First-principles data

γ-tin(II) fluoride (P4_12_12) (-1% biaxial strain in the (001) plane) was studied in PBE0@PBE, where its computed band gap equals 4.79 eV.

ordered Sn0.5Si0.5O2 (F-43m) was studied in SCAN, where its computed band gap equals 3.47 eV.

Within hybrid DFT (HSE06), Zn5HgSe2Te4 (P3m1) is found to have a computed band gap of 0.52 eV.

Within HSE06@PBE, Ba2YTaF12 (C222) (+1% uniaxial strain along [010]) is found to have a computed band gap of 7.35 eV.

Within DFT (LDA), ordered Sn0.1Si0.4Ge0.5 (I-4) is found to have a computed band gap of 0.52 eV.

WMo3S4Se4 (Pm) was studied in SCAN, where its computed band gap equals 0.86 eV.

W3HfSe5Te3 (Pm) was studied in DFT (LDA), where its computed band gap equals 0.00 eV.

Within DFT-PBE, BaLi2 (P6/mmm) is found to have a computed band gap of 0.00 eV.

Within HSE06@PBE, Cs2AgYCl6 (Fm-3m) is found to have a computed band gap of 5.34 eV.

TaNiAgZn (P4mm) (at 8 GPa) was studied in DFT-PBE, where its computed band gap equals 0.00 eV.

Within PW91, MgCuPCl (Pmm2) is found to have a computed band gap of 0.00 eV.

Within hybrid DFT (HSE06), In3AlSb2As2 (C2) (-1.6% biaxial strain in the (100) plane) is found to have a computed band gap of 0.67 eV.

NbRu3Al2 (P-3m1) was studied in DFT-PBEsol, where its computed band gap equals 0.00 eV.

Measurements on Ba2BiTaO6 (R-3) find a band gap of 3.2 eV (film, 40 nm, optical absorption). Ba2BiTaO6 (R-3) (+2% uniaxial strain along [0001], other dimensions held) was studied in PBE0@PBE, where its computed band gap equals 4.46 eV.

Experiment gives BaSrTi2O6 (alloy, Pm-3m) a band gap of 3.46 eV (film, optical absorption edge). BaSrTi2O6 (P4/mmm) was studied in RPBE, where its computed band gap equals 1.72 eV.

Within DFT (r2SCAN), B2 CuZr (+1.6% uniaxial strain along [110], other dimensions held) is found to have a computed band gap of 0.00 eV.